First-principles data

We ran DFT (PBEsol) on β-NiAl and found that its near-Fermi-level density of states (DOS, window half-width ≈ 0.2 eV) is 0.414 states/eV per atom, its mean Fermi velocity ⟨v_F⟩ is 7.346 10⁵ m/s, its shear modulus (VRH average) is 78.01 GPa, its Young's modulus (Voigt–Reuss–Hill average) is 203.6 GPa, its elastic stiffness constant C11 is 223.4 GPa and its elastic stiffness constant C12 is 149.6 GPa. As measured, it has a shear modulus of 70 GPa (single crystal, aggregate average of measured single-crystal constants), a Young's modulus of 183.1 GPa (ultrasonic pulse-echo), a C11 of 204.6 GPa (single crystal) and a C12 of 137 GPa. We ran DFT (PBEsol) on orthorhombic titanium molybdenum silicide (TiMo2Si6) [C222] ([010]–[001] shear strain: +1.5%) and found that its near-Fermi-level density of states (DOS, window half-width ≈ 0.2 eV) is 0.391 states/eV per atom, its energy relative to the unstrained structure is 1.377 meV/atom and its shear stress τ is 2.166 GPa. We ran DFT (PBEsol) on orthorhombic intermetallic NbW [Cmmm] (+1.5% axial strain in the [010] direction) and found that its near-Fermi-level density of states (DOS, window half-width ≈ 0.2 eV) is 0.615 states/eV per atom, its mean Fermi velocity ⟨v_F⟩ is 7.645 10⁵ m/s, its energy relative to the unstrained structure is 2.041 meV/atom and its uniaxial stress σ (positive in tension) is 2.700 GPa. When tetragonal Cu2NF [P-4m2] (under an applied pressure of 15 GPa) is calculated with r²SCAN+rVV10, the near-Fermi-level density of states (DOS, window half-width ≈ 0.2 eV) is 0.286 states/eV per atom and the mean Fermi velocity ⟨v_F⟩ is 3.815 10⁵ m/s. When Cr3Si [Pm-3n] is calculated with DFT (PBE), the near-Fermi-level density of states (DOS, window half-width ≈ 0.2 eV) is 0.685 states/eV per atom. When orthorhombic titanium molybdenum silicide (TiMoSi4) [F222] (+2% axial strain in the [100] direction) is calculated with DFT (PBE), the near-Fermi-level density of states (DOS, window half-width ≈ 0.2 eV) is 0.388 states/eV per atom. We ran RPBE on Sn2Si3Ge5 [R3m] and found that its near-Fermi-level density of states (DOS, window half-width ≈ 0.2 eV) is 0.046 states/eV per atom. When HfMoSe3Te [P3m1] is calculated with DFT (PBE), the near-Fermi-level density of states (DOS, window half-width ≈ 0.2 eV) is 0.394 states/eV per atom. We ran WC on a two-dimensional structure of niobium selenide (NbSe2) and found that its near-Fermi-level density of states (DOS, window half-width ≈ 0.2 eV) is 0.910 states/eV per atom. We ran DFT (PBE) on rock-salt YAs [Fm-3m] and found that its near-Fermi-level density of states (DOS, window half-width ≈ 0.2 eV) is 0.110 states/eV per atom, its isotropically averaged Drude plasma energy is 2.279 eV and its direction-averaged ρλ is 65.64 10⁻¹⁶ Ω m². When monoclinic intermetallic NbMoPt2 [Pm] (biaxially strained by +1% in the (001) plane) is calculated with LAK, the near-Fermi-level density of states (DOS, window half-width ≈ 0.2 eV) is 0.787 states/eV per atom. When orthorhombic intermetallic TaMo2 [Fmmm] is calculated with LDA (VWN), the near-Fermi-level density of states (DOS, window half-width ≈ 0.2 eV) is 0.535 states/eV per atom and the mean Fermi velocity ⟨v_F⟩ is 7.376 10⁵ m/s.